Relaxed structures from a DFT study of Ir on Mg's site in MgAl2O4 (Fd-3m)

They can include metastable forms and reference structures, such as a clean host or a free molecule. Learned potentials proposed many of the starting structures, and made any amorphous part.

A periodic cell (Al24IrMg11O48, charge +1, atomic moments summing to 1.8 μB), relaxed in r2SCAN with forces of up to 0.26 eV/Å left:
84
Lattice="-8.0847 -4.0424 4.0424 -4.0424 4.0424 8.0847 -4.0424 8.0847 -4.0424" pbc="T T T"
Al -4.045 6.012 -2.045
O -5.955 6.161 -1.931
O -4.144 6.185 -0.145
O -5.943 7.976 -0.136
Al -2.111 2.044 0.015
O -9.87 3.81 -0.037
Al -7.988 4.011 0.005
Al -6.047 6.063 -0.02
O -3.971 1.91 0.122
O -6.13 4.151 0.108
O -7.956 5.937 0.098
Ir -11.113 5.042 0.839
Mg -7.055 0.998 1.038
Mg -7.056 9.098 1.002
O -3.958 0.109 1.918
O -10.212 1.88 1.901
O -2.16 1.908 1.917
O -7.94 4.155 1.907
O -6.142 5.96 1.893
Al -2.072 -0.008 2.009
Al -4.058 2.024 2.041
Al -6.039 4.051 2.032
Al -8.032 6.068 2
O -5.954 2.144 2.148
O -12.277 3.89 2.083
O -4.142 3.939 2.144
O -9.954 6.216 2.088
O -8.182 7.977 2.113
O -8.197 -0.122 2.15
Mg -9.103 3.046 3
Mg -5.025 7.06 3.024
Mg -5.053 -1.003 3.058
O -10.037 -0.086 3.926
O -5.937 3.953 3.947
O -8.2 6.16 3.903
O -9.998 7.962 3.909
O -8.311 -1.797 4.017
O -4.152 2.139 3.952
Al -12.124 4.043 4.044
Al -4.036 4.038 4.049
Al -10.105 6.058 4.045
Al -8.083 8.065 4.02
Al -8.12 0.092 4.052
Al -6.065 2.047 4.05
O -10.225 4.159 4.124
O -12.014 5.95 4.128
O -7.953 9.975 4.137
O -6.197 0.131 4.152
O -7.984 1.955 4.155
O -6.163 8.147 4.15
Mg -11.121 9.081 5.04
Mg -11.135 1.031 5.055
Mg -7.084 5.053 5.054
O -12.015 4.144 5.938
O -10.213 5.947 5.939
O -7.98 8.163 5.93
O -7.978 0.142 5.954
O -6.178 1.936 5.956
O -3.907 4.165 6.009
Al -14.123 8.065 6.023
Al -6.059 0.049 6.052
Al -8.091 2.043 6.074
Al -10.109 4.038 6.06
Al -12.111 6.047 6.055
Al -6.073 8.069 6.07
O -10.003 2.136 6.176
O -8.207 3.944 6.182
O -14.023 6.171 6.182
O -5.953 6.162 6.194
O -12.231 7.962 6.184
Mg -9.094 -1.011 7.047
Mg -5.059 3.03 7.094
Mg -9.099 7.06 7.06
O -8.203 2.134 7.986
O -10.009 3.921 7.984
O -12.195 6.133 7.962
Al -10.102 2.021 8.086
Al -8.108 4.042 8.092
Al -14.112 5.969 8.085
O -10.208 0.108 8.198
O -12.006 1.903 8.205
O -6.192 4.167 8.196
O -10.229 1.892 10.052
Al -12.142 2.032 10.074

A periodic cell (Al24IrMg11O48, charge +3), relaxed in r2SCAN with forces of up to 0.15 eV/Å left:
84
Lattice="-8.0847 -4.0424 4.0424 -4.0424 4.0424 8.0847 -4.0424 8.0847 -4.0424" pbc="T T T"
Al -4.045 5.934 -2.025
O -5.916 6.193 -1.94
O -4.127 6.198 -0.156
O -5.921 7.986 -0.148
Al -2.131 2.01 -0.001
O -9.985 3.975 -0.041
Al -7.986 4.05 0.002
Al -6.043 6.071 -0.016
O -3.961 1.891 0.118
O -6.14 4.167 0.092
O -7.964 5.956 0.093
Ir -11.187 5.002 0.943
Mg -7.082 1.011 1.023
Mg -7.082 9.087 1.003
O -3.959 0.108 1.905
O -10.227 1.881 1.901
O -2.119 1.892 1.898
O -7.971 4.164 1.889
O -6.145 5.96 1.881
Al -2.127 -0.007 2.017
Al -4.066 2.024 2.027
Al -6.04 4.042 2.018
Al -8.008 6.05 1.995
O -8.194 -0.151 2.149
O -5.965 2.142 2.127
O -4.142 3.926 2.111
O -12.168 3.976 2.144
O -10.072 6.108 2.057
O -8.239 7.932 2.102
Mg -5.068 -1.001 3.023
Mg -9.102 3.047 3.026
Mg -5.041 7.044 3.024
O -9.978 -0.151 3.934
O -4.151 2.133 3.932
O -5.941 3.952 3.923
O -8.248 6.137 3.88
O -10.026 7.931 3.889
O -8.149 -1.886 3.979
Al -8.089 0.11 4.039
Al -6.064 2.049 4.029
Al -4.044 4.032 4.01
Al -8.109 8.034 4.018
O -6.193 0.119 4.146
O -7.982 1.951 4.146
Al -12.125 4.05 4.141
Al -10.134 6.049 4.12
O -6.192 8.127 4.147
O -10.237 4.163 4.157
O -12.035 5.957 4.163
O -7.971 9.986 4.157
Mg -11.104 1.011 5.047
Mg -7.087 5.045 5.041
Mg -11.126 9.087 5.046
O -7.982 0.12 5.934
O -6.189 1.935 5.938
O -7.981 8.127 5.936
Al -6.09 0.08 6.038
O -12.036 4.166 5.989
O -3.914 4.16 5.993
O -10.245 5.96 5.983
Al -8.098 2.049 6.064
Al -10.11 4.042 6.087
Al -12.143 6.07 6.084
Al -6.062 8.037 6.065
O -10 2.142 6.164
O -8.204 3.952 6.186
O -5.925 6.133 6.203
O -14.067 6.193 6.212
O -12.276 7.986 6.206
Mg -9.105 -1.001 7.059
Mg -5.074 3.014 7.054
Mg -9.103 7.044 7.087
O -8.196 2.133 7.976
O -10.018 3.925 7.985
O -12.284 6.198 8
Al -10.102 2.024 8.062
Al -8.119 4.032 8.083
Al -14.154 5.934 8.083
O -10.222 0.108 8.168
O -12.011 1.891 8.167
O -6.135 4.16 8.214
Al -10.111 -0.007 10
O -10.231 1.891 10.01
Al -12.129 2.011 9.996

A periodic cell (Al24IrMg11O48, charge -1, atomic moments summing to 1.8 μB), relaxed in r2SCAN with forces of up to 0.32 eV/Å left:
84
Lattice="-8.0847 -4.0424 4.0424 -4.0424 4.0424 8.0847 -4.0424 8.0847 -4.0424" pbc="T T T"
Al -4.051 6.029 -2.011
O -5.984 6.142 -1.896
O -9.911 3.845 -0.211
O -4.165 6.144 -0.081
O -5.976 7.96 -0.086
Al -2.069 2.025 -0.02
Al -8.097 4.037 -0.006
Al -6.067 6.051 0.003
O -3.966 1.891 0.097
O -6.171 4.146 0.117
O -7.962 5.955 0.126
Mg -7.054 0.997 1
Mg -7.073 9.111 0.995
Ir -11.296 5.309 1.212
O -3.978 0.074 1.915
O -10.222 1.898 1.911
O -2.217 1.89 1.9
O -7.956 4.163 1.917
O -6.154 5.954 1.92
Al -2.07 -0.021 2.039
Al -4.069 2 2.016
Al -6.062 4.038 2.015
Al -8.032 6.079 2.037
O -8.199 -0.095 2.095
O -5.958 2.125 2.125
O -4.162 3.917 2.115
O -8.162 8.012 2.143
O -12.332 3.814 2.21
O -9.849 6.272 2.245
Mg -9.127 3.066 2.988
Mg -5.051 7.079 3.04
Mg -5.1 -1.067 3.064
O -8.303 -1.847 3.78
O -10.019 -0.096 3.925
O -4.166 2.118 3.918
O -5.94 3.933 3.917
Al -8.1 0.034 4.026
Al -6.065 2.035 4.037
Al -4.006 4.014 4.014
O -8.156 6.195 3.965
O -9.981 8.006 3.958
Al -8.072 8.096 4.043
O -7.974 1.952 4.122
Al -12.138 4.033 4.075
Al -10.088 6.081 4.092
O -6.183 0.123 4.157
O -10.214 4.158 4.157
O -11.999 5.94 4.227
O -6.167 8.198 4.153
O -7.973 9.989 4.163
Mg -7.069 5.032 5.04
Mg -11.131 9.099 5.042
Mg -11.114 1.004 5.071
O -7.965 0.207 5.941
O -6.148 1.958 5.949
O -3.917 4.139 5.907
Al -8.074 2.052 6.047
O -12.001 4.126 5.972
O -10.189 5.936 5.977
Al -14.119 8.052 6.039
O -7.975 8.188 5.959
Al -6.047 0.054 6.082
Al -10.104 4.034 6.067
Al -12.117 6.053 6.082
O -5.982 6.181 6.129
O -9.987 2.137 6.158
O -8.192 3.935 6.168
O -14.017 6.13 6.15
O -12.193 7.957 6.154
Mg -8.95 -1.153 6.928
Mg -5.006 3.071 7.1
Mg -9.101 7.083 7.076
O -8.185 2.137 7.96
O -9.994 3.91 7.967
O -12.199 6.142 7.969
O -10.17 0.06 8.133
Al -10.082 1.979 8.058
Al -8.099 4.026 8.087
Al -14.139 6.076 8.076
O -12.001 1.889 8.154
O -6.191 4.15 8.199
O -10.21 1.888 9.952
Al -12.128 2.012 10.041
Al -14.146 4.044 10.094

A periodic cell (Al24IrMg11O48, charge -3), relaxed in r2SCAN with forces of up to 0.48 eV/Å left:
84
Lattice="-8.0847 -4.0424 4.0424 -4.0424 4.0424 8.0847 -4.0424 8.0847 -4.0424" pbc="T T T"
Al -3.981 5.985 -1.978
O -5.912 6.185 -1.924
O -9.942 3.864 -0.207
O -5.917 7.976 -0.154
Al -8.133 4.061 -0.032
Al -6.078 6.072 -0.025
O -4.173 6.053 -0.024
O -4.06 1.896 0.121
Al -2.029 1.879 0.133
O -6.225 4.164 0.092
O -7.995 5.978 0.081
Ir -11.971 5.105 0.942
Mg -7.094 9.113 0.924
Mg -7.071 1.035 0.973
O -10.143 1.805 1.922
O -8.007 4.181 1.894
O -6.216 5.979 1.889
O -8.187 -0.062 2.028
O -4.183 0.058 1.961
Al -2.015 0.053 1.957
O -2.465 1.914 2.029
Al -4.226 1.963 2.043
Al -6.12 4.078 2.02
Al -8.124 6.093 2.005
O -4.25 3.944 2.113
O -8.139 8.021 2.148
Al -10.066 8.157 2.062
O -6.064 2.185 2.15
O -9.929 6.28 2.19
O -11.911 3.685 2.345
Mg -9.163 3.077 2.988
Mg -5.053 7.051 3.005
Mg -5.347 -1.123 3.139
O -7.462 -1.613 3.633
O -5.993 3.997 3.936
O -9.89 -0.206 3.972
Al -7.987 0.05 4.039
O -4.234 2.175 3.951
Al -4.028 4.019 3.998
Al -10.095 6.08 4.022
O -8.156 6.187 3.97
O -9.955 8.02 3.988
Al -8.047 8.078 4.047
Al -6.082 2.125 4.13
Al -12.083 4.006 4.076
O -6.078 0.307 4.233
O -7.988 1.973 4.156
O -10.164 4.169 4.211
O -11.991 5.936 4.169
O -6.149 8.145 4.152
O -7.931 9.943 4.186
Mg -11.134 9.16 5.026
Mg -11.085 0.891 5.066
Mg -7.073 5.064 5.133
O -12.017 4.132 5.947
O -3.884 4.128 5.871
O -7.922 0.189 5.96
O -6.154 2.043 6.046
O -10.219 5.958 5.961
Al -12.116 6.066 6.034
Al -14.118 8.03 5.993
O -7.919 8.136 5.995
O -10.013 2.112 6.119
Al -8.064 2.06 6.075
Al -10.111 4.037 6.053
O -14.017 6.116 6.122
O -12.197 7.958 6.117
O -8.253 3.946 6.179
O -5.854 6.115 6.247
Mg -8.99 -1.23 6.817
Mg -9.135 7.089 7.077
Mg -4.943 3.261 7.295
O -8.262 2.097 7.93
O -10.088 3.893 7.93
O -12.215 6.159 7.932
Al -10.104 1.91 7.985
O -10.2 0.002 8.051
O -12.012 1.876 8.136
Al -8.255 4.007 8.146
Al -14.131 6.063 8.075
O -6.497 4.022 8.199
O -10.117 1.81 9.802
Al -12.023 2.005 10.057
Al -14.074 3.983 10.118

A periodic cell (Al24IrMg11O48, charge -2, atomic moments summing to 1 μB), relaxed in r2SCAN with forces of up to 0.39 eV/Å left:
84
Lattice="-8.0847 -4.0424 4.0424 -4.0424 4.0424 8.0847 -4.0424 8.0847 -4.0424" pbc="T T T"
Al -4.031 6.082 -2
Al -6.126 8.03 -1.991
O -5.978 6.124 -1.868
O -9.95 3.861 -0.18
O -4.142 6.151 -0.078
O -5.976 7.959 -0.081
Al -2.108 1.901 -0.014
Al -8.118 4.053 -0.004
Al -6.067 6.059 0.009
O -4.005 1.878 0.115
O -6.189 4.151 0.115
O -7.964 5.965 0.13
Mg -7.088 9.137 0.976
Mg -7.097 0.969 1.064
O -2.229 1.835 1.904
O -7.976 4.182 1.92
O -6.165 5.961 1.917
O -4.086 0.058 1.987
O -10.167 1.873 1.958
Al -4.1 1.962 2.023
Al -6.073 4.045 2.001
Al -8.054 6.105 2.03
Al -10.067 -0.032 2.06
O -5.995 2.151 2.133
O -4.165 3.915 2.06
O -8.135 -0.231 2.224
O -12.309 3.867 2.166
O -9.889 6.309 2.232
O -8.126 8.043 2.188
Mg -9.103 3.073 3.023
Mg -5.046 7.089 3.015
Mg -5.28 -1.121 3.175
O -8.55 -2.731 3.582
O -4.146 2.147 3.874
O -5.94 3.973 3.891
Al -3.967 4.002 3.933
O -9.912 -0.227 3.992
Al -12.13 4.057 4.003
O -8.168 6.211 3.957
O -9.937 8.044 4.005
Al -6.035 2.12 4.086
O -10.208 4.185 4.149
Al -10.095 6.108 4.069
Al -8.036 8.116 4.089
Al -7.965 0.006 4.178
O -7.956 1.974 4.173
O -11.995 5.966 4.164
O -6.122 8.207 4.182
O -7.937 10.012 4.187
O -6.044 0.312 4.262
Ir -7.237 -2.247 4.9
Mg -11.069 0.973 5.031
Mg -7.099 5.028 5.026
Mg -11.151 9.139 5.038
O -3.846 4.006 5.745
O -12.01 4.152 5.934
O -6.101 2.112 6.025
O -10.21 5.96 5.958
Al -14.114 8.027 6.005
O -7.944 8.208 6.004
O -7.871 0.332 6.095
Al -8.043 2.13 6.094
O -9.997 2.153 6.13
Al -10.126 4.046 6.055
O -13.994 6.12 6.148
Al -12.117 6.059 6.06
O -6.045 6.199 6.083
O -12.203 7.959 6.149
Al -5.978 0.199 6.157
O -8.236 3.979 6.187
Mg -8.941 -1.12 6.84
Mg -9.112 7.089 7.076
Mg -4.92 3.281 7.205
O -10.141 0.057 8.043
Al -10.104 1.962 8.024
O -8.254 2.153 7.985
O -10.067 3.916 7.964
O -12.198 6.145 7.985
O -12.012 1.876 8.124
Al -14.121 6.081 8.095
Al -8.195 4.006 8.16
O -6.382 4.008 8.277
O -10.223 1.832 9.897
Al -12.14 1.898 10.023

A periodic cell (Al24IrMg11O48, atomic moments summing to 2.7 μB), relaxed in r2SCAN with forces of up to 0.28 eV/Å left:
84
Lattice="-8.0847 -4.0424 4.0424 -4.0424 4.0424 8.0847 -4.0424 8.0847 -4.0424" pbc="T T T"
Al -4.048 6.03 -2.013
O -5.968 6.153 -1.901
O -9.909 3.851 -0.197
O -4.157 6.153 -0.092
O -5.968 7.961 -0.092
Al -2.053 2.03 -0.013
Al -8.043 4.028 -0.014
Al -6.061 6.057 0.003
O -3.943 1.905 0.111
O -6.157 4.144 0.111
O -7.969 5.944 0.116
Mg -7.055 1.01 1.004
Ir -11.109 5.049 1.004
Mg -7.072 9.1 1.003
O -3.95 0.1 1.917
O -10.217 1.91 1.9
O -2.138 1.901 1.906
O -7.964 4.154 1.906
O -6.159 5.947 1.914
Al -2.057 -0.016 2.034
Al -4.046 2.016 2.023
Al -6.055 4.038 2.021
Al -8.046 6.072 2.03
O -8.197 -0.091 2.105
O -5.95 2.132 2.13
O -4.148 3.926 2.128
O -8.17 7.994 2.137
O -12.313 3.855 2.206
O -9.914 6.254 2.205
Mg -5.071 -1.031 3.05
Mg -9.107 3.047 3.012
Mg -5.046 7.072 3.028
O -8.27 -1.832 3.85
O -10.012 -0.092 3.92
O -4.149 2.13 3.928
O -5.945 3.935 3.928
O -8.17 6.182 3.947
O -9.979 7.994 3.947
Al -8.092 0.04 4.025
Al -6.058 2.031 4.039
Al -4.034 4.035 4.031
Al -8.075 8.088 4.041
O -7.972 1.933 4.146
Al -12.131 4.028 4.073
O -12.002 5.943 4.149
Al -10.087 6.073 4.071
O -6.165 8.186 4.146
O -6.174 0.124 4.155
O -10.212 4.155 4.155
O -7.962 9.997 4.154
Mg -7.07 5.041 5.049
Mg -11.114 9.099 5.045
Mg -11.114 1.009 5.062
O -7.963 0.124 5.943
O -3.917 4.155 5.939
O -6.164 1.935 5.954
O -12.006 4.143 5.959
O -10.202 5.947 5.959
O -7.97 8.187 5.951
Al -6.045 0.041 6.073
Al -8.079 2.031 6.061
Al -10.097 4.038 6.063
Al -12.113 6.055 6.056
O -14.017 6.152 6.148
O -12.209 7.96 6.149
O -9.988 2.131 6.168
O -8.19 3.934 6.174
O -5.967 6.18 6.151
Mg -9.068 -1.032 7.046
Mg -5.03 3.054 7.088
Mg -9.089 7.073 7.07
O -8.19 2.13 7.969
O -9.99 3.926 7.971
O -12.209 6.153 7.959
Al -10.095 2.016 8.073
Al -8.087 4.036 8.085
Al -14.13 6.028 8.068
O -10.201 0.1 8.168
O -12.007 1.905 8.175
O -6.18 4.154 8.2
O -10.213 1.901 9.981
Al -10.083 -0.017 10.06
Al -12.132 2.03 10.065
Al -14.146 4.045 10.098

A periodic cell (Al24IrMg11O48, charge +2, atomic moments summing to 0.9 μB), relaxed in r2SCAN with forces of up to 0.18 eV/Å left:
84
Lattice="-8.0847 -4.0424 4.0424 -4.0424 4.0424 8.0847 -4.0424 8.0847 -4.0424" pbc="T T T"
Al -4.027 5.991 -2.052
O -5.914 6.201 -1.949
O -4.126 6.209 -0.168
O -5.917 7.99 -0.153
Al -2.123 2.047 0.011
O -9.887 3.831 -0.02
Al -7.974 4.013 0.001
Al -6.034 6.074 -0.027
O -3.968 1.907 0.124
O -6.121 4.167 0.097
O -7.957 5.94 0.093
Ir -11.119 5.046 0.84
Mg -7.057 1 1.04
Mg -7.064 9.085 1.005
O -3.948 0.116 1.916
O -10.212 1.877 1.892
O -2.151 1.916 1.915
O -7.937 4.155 1.898
O -6.133 5.967 1.883
Al -2.08 0.018 2.005
Al -4.056 2.03 2.041
Al -6.03 4.052 2.029
Al -8.011 6.048 1.991
O -5.952 2.147 2.146
O -4.139 3.941 2.141
O -12.187 3.975 2.075
O -10.042 6.123 2.067
O -8.227 7.937 2.092
O -8.2 -0.129 2.15
Mg -5.041 -0.986 3.043
Mg -9.103 3.048 3.002
Mg -5.02 7.05 3.032
O -10.033 -0.092 3.92
O -5.934 3.957 3.946
O -8.229 6.145 3.877
O -10.014 7.937 3.884
O -8.299 -1.812 4.025
Al -8.125 0.105 4.046
Al -6.068 2.05 4.044
O -4.153 2.139 3.955
Al -4.036 4.036 4.046
Al -8.096 8.053 4.011
Al -12.11 4.054 4.086
O -10.221 4.157 4.143
O -12.017 5.952 4.148
Al -10.118 6.045 4.086
O -6.178 8.137 4.139
O -7.957 9.98 4.131
O -6.206 0.113 4.15
O -7.985 1.957 4.152
Mg -7.092 5.052 5.048
Mg -11.106 9.085 5.045
Mg -11.13 1.036 5.051
O -7.989 0.137 5.948
O -6.188 1.931 5.948
O -7.986 8.153 5.919
Al -6.089 0.061 6.039
O -12.015 4.148 5.961
O -3.901 4.17 6.044
O -10.218 5.948 5.96
Al -8.098 2.046 6.074
Al -10.105 4.036 6.079
Al -12.117 6.053 6.069
Al -6.075 8.058 6.062
O -10.003 2.136 6.182
O -8.204 3.945 6.19
O -14.033 6.172 6.191
O -5.951 6.156 6.194
O -12.232 7.971 6.193
Mg -9.098 -1.006 7.061
Mg -5.08 3.018 7.078
Mg -9.093 7.057 7.068
O -8.198 2.132 7.993
O -10.005 3.916 7.996
O -12.207 6.144 7.972
Al -10.096 2.02 8.087
Al -8.103 4.041 8.093
Al -14.114 5.955 8.08
O -10.212 0.111 8.205
O -11.999 1.896 8.209
O -6.168 4.174 8.202
Al -10.078 -0.023 10.052
O -10.235 1.883 10.086
Al -12.146 2.033 10.054

A periodic cell (Al24IrMg11O48, charge +5, atomic moments summing to 1.8 μB), relaxed in r2SCAN with forces of up to 0.19 eV/Å left:
84
Lattice="-8.0847 -4.0424 4.0424 -4.0424 4.0424 8.0847 -4.0424 8.0847 -4.0424" pbc="T T T"
Al -4.032 5.895 -2.026
O -5.896 6.201 -1.946
O -4.105 6.219 -0.171
O -5.9 7.996 -0.158
Al -2.144 2.005 0.013
O -10.054 3.984 -0.045
Al -7.95 4.054 -0.003
Al -6.023 6.077 -0.028
O -3.967 1.89 0.13
O -6.12 4.181 0.092
O -7.961 5.961 0.097
Mg -7.084 1.01 1.024
Ir -11.113 5.027 1.012
Mg -7.073 9.096 0.998
O -3.972 0.114 1.91
O -10.216 1.876 1.907
O -2.11 1.885 1.902
O -7.984 4.185 1.878
O -6.115 5.967 1.868
Al -2.149 -0.007 2.017
Al -4.072 2.021 2.029
Al -6.027 4.047 2.007
O -10.075 6.121 2.043
Al -7.947 6.067 1.995
O -5.976 2.149 2.127
O -4.133 3.918 2.105
O -12.17 3.981 2.07
O -8.237 7.933 2.103
O -8.17 -0.169 2.177
Mg -5.068 -0.997 3.025
Mg -9.094 3.054 3.028
Mg -5.023 7.04 3.027
O -4.152 2.135 3.929
O -5.937 3.968 3.904
O -8.255 6.131 3.868
O -10.02 7.933 3.886
O -8.104 -1.964 4.016
O -9.944 -0.169 3.952
Al -8.08 0.145 4.043
Al -6.061 2.074 4.024
Al -4.033 4.035 4.002
Al -8.096 8.029 4.027
O -10.245 4.186 4.138
O -6.189 0.121 4.166
O -7.971 1.972 4.151
Al -12.125 4.054 4.173
O -12.025 5.96 4.16
Al -10.127 6.068 4.176
O -6.179 8.1 4.162
O -7.964 9.962 4.159
Mg -11.098 1.01 5.038
Mg -11.125 9.096 5.049
Mg -7.072 5.052 5.05
O -7.957 0.121 5.934
O -6.184 1.978 5.939
O -7.96 8.098 5.943
O -12.031 4.181 6.004
O -3.905 4.16 5.963
O -10.255 5.967 6.008
Al -6.067 0.154 6.056
O -9.995 2.149 6.146
Al -8.098 2.074 6.061
Al -10.116 4.047 6.095
Al -12.151 6.077 6.1
Al -6.045 8.021 6.077
O -8.218 3.969 6.185
O -5.892 6.118 6.229
O -14.069 6.201 6.226
O -12.281 7.996 6.223
Mg -9.098 -0.996 7.054
Mg -5.051 3.035 7.071
Mg -9.095 7.04 7.1
O -8.193 2.135 7.97
O -10.017 3.918 7.989
O -12.294 6.219 8.018
Al -10.093 2.022 8.05
Al -8.12 4.035 8.089
Al -14.149 5.898 8.091
O -10.212 0.114 8.152
O -11.992 1.89 8.155
O -6.159 4.16 8.218
Al -10.107 -0.007 9.975
O -10.221 1.886 10.012
Al -12.11 2.005 9.978

A periodic cell (Al24IrMg11O48, charge +4, atomic moments summing to 0.9 μB), relaxed in r2SCAN with forces of up to 0.16 eV/Å left:
84
Lattice="-8.0847 -4.0424 4.0424 -4.0424 4.0424 8.0847 -4.0424 8.0847 -4.0424" pbc="T T T"
Al -4.04 5.894 -2.02
O -5.9 6.198 -1.943
O -4.114 6.203 -0.159
O -5.901 7.99 -0.155
Al -2.147 2.016 0.004
O -10.015 4 -0.006
Al -7.975 4.057 0.011
Al -6.032 6.069 -0.02
O -3.959 1.89 0.126
O -6.133 4.171 0.093
O -7.956 5.963 0.089
Mg -7.079 1.018 1.023
Ir -11.219 5.014 0.955
Mg -7.078 9.086 1
O -3.959 0.111 1.908
O -10.225 1.869 1.904
O -2.095 1.885 1.894
O -7.965 4.171 1.891
O -6.132 5.967 1.874
Al -2.143 -0.01 2.021
Al -4.065 2.026 2.031
Al -6.029 4.045 2.017
Al -7.98 6.05 1.984
O -10.086 6.062 2.016
O -5.963 2.145 2.131
O -4.133 3.923 2.107
O -12.121 3.959 2.128
O -8.253 7.923 2.095
O -8.182 -0.152 2.158
Mg -5.067 -0.997 3.022
Mg -9.102 3.056 3.023
Mg -5.035 7.042 3.025
O -9.958 -0.155 3.942
O -4.147 2.133 3.932
O -5.935 3.967 3.919
O -8.268 6.13 3.864
O -10.036 7.926 3.88
O -8.102 -1.896 3.985
Al -8.084 0.153 4.033
Al -6.057 2.073 4.027
Al -4.039 4.034 4.003
Al -8.113 8.026 4.017
O -7.975 1.973 4.149
O -6.193 0.122 4.154
Al -12.119 4.046 4.173
O -10.239 4.174 4.16
O -12.034 5.955 4.164
Al -10.141 6.058 4.159
O -6.194 8.108 4.152
O -7.972 9.969 4.16
Mg -11.096 1.011 5.05
Mg -7.083 5.05 5.04
Mg -11.128 9.09 5.053
O -7.973 0.118 5.927
O -6.19 1.958 5.935
O -7.973 8.101 5.937
Al -6.086 0.127 6.044
O -12.033 4.175 6.004
O -3.909 4.167 5.988
O -10.256 5.969 6.002
Al -8.096 2.073 6.064
Al -10.108 4.049 6.102
Al -12.153 6.075 6.098
Al -6.053 8.026 6.069
O -9.991 2.15 6.159
O -8.205 3.969 6.19
O -5.902 6.125 6.217
O -14.075 6.198 6.222
O -12.288 7.992 6.223
Mg -9.103 -0.992 7.063
Mg -5.064 3.019 7.055
Mg -9.101 7.04 7.101
O -8.19 2.136 7.974
O -10.014 3.928 7.992
O -12.299 6.212 8.013
Al -10.094 2.027 8.057
Al -8.118 4.034 8.087
Al -14.157 5.908 8.086
O -10.218 0.113 8.164
O -12 1.893 8.154
O -6.118 4.167 8.222
Al -10.113 -0.005 9.987
O -10.227 1.892 10.01
Al -12.115 2.016 9.965

A periodic cell (Al24IrMg11O48, charge +2, atomic moments summing to 0.9 μB), relaxed in r2SCAN with forces of up to 0.14 eV/Å left:
84
Lattice="-8.0847 -4.0424 4.0424 -4.0424 4.0424 8.0847 -4.0424 8.0847 -4.0424" pbc="T T T"
Al -4.043 5.984 -2.05
O -5.936 6.169 -1.94
O -4.121 6.207 -0.169
O -9.928 3.998 -0.075
O -5.933 7.985 -0.148
Al -2.11 1.997 -0.013
Al -7.988 4.054 -0.005
Al -6.029 6.067 -0.026
O -3.967 1.895 0.102
O -6.126 4.16 0.092
O -7.924 5.963 0.092
Mg -7.071 0.997 1.017
Mg -7.054 9.109 0.997
Ir -11.105 5.064 1.051
O -3.969 0.099 1.896
O -10.214 1.915 1.898
O -2.151 1.889 1.889
O -7.935 4.168 1.895
O -6.113 5.962 1.886
Al -2.118 -0.014 1.993
Al -4.062 2.015 2.015
O -12.325 3.941 2.036
Al -6.028 4.039 2.014
Al -7.965 6.071 2.001
O -5.958 2.132 2.126
O -4.138 3.92 2.114
O -9.875 6.158 2.056
O -8.177 7.973 2.116
O -8.184 -0.152 2.153
Mg -5.053 -1.023 3.028
Mg -9.068 3.042 3.016
Mg -5.02 7.065 3.026
O -8.253 -1.991 3.948
O -9.981 -0.141 3.929
O -4.154 2.12 3.925
O -5.938 3.936 3.921
O -8.188 6.161 3.904
O -9.99 7.947 3.887
Al -8.088 0.055 4.039
Al -6.061 2.033 4.026
Al -4.036 4.025 4.022
Al -8.066 8.064 4.021
O -6.182 0.095 4.149
O -7.975 1.919 4.144
Al -12.138 4.051 4.09
O -10.235 4.171 4.103
O -12 5.954 4.112
Al -10.081 6.065 4.097
O -6.152 8.165 4.149
O -7.951 9.991 4.137
Mg -11.121 1.006 5.027
Mg -7.068 5.036 5.044
Mg -11.116 9.087 5.022
O -7.954 0.08 5.933
O -6.175 1.928 5.941
O -12.02 4.169 5.949
O -7.965 8.159 5.933
Al -6.04 0.075 6.041
O -3.911 4.143 5.958
O -10.222 5.952 5.952
Al -8.093 2.028 6.051
O -10.003 2.126 6.145
Al -10.108 4.031 6.059
Al -12.121 6.074 6.065
Al -6.055 8.055 6.062
O -8.214 3.933 6.153
O -14.034 6.202 6.198
O -5.941 6.151 6.178
O -12.235 7.98 6.179
Mg -9.118 -1.013 7.045
Mg -5.057 3.037 7.068
Mg -9.092 7.057 7.062
O -8.205 2.118 7.953
O -10.019 3.918 7.959
O -12.241 6.192 7.984
Al -10.106 2.015 8.059
Al -8.12 4.027 8.064
Al -14.126 5.995 8.084
O -10.21 0.104 8.172
O -12.008 1.892 8.174
O -6.213 4.137 8.178
Al -10.094 0.008 10.036
O -10.223 1.898 9.999
Al -12.127 1.995 10.037
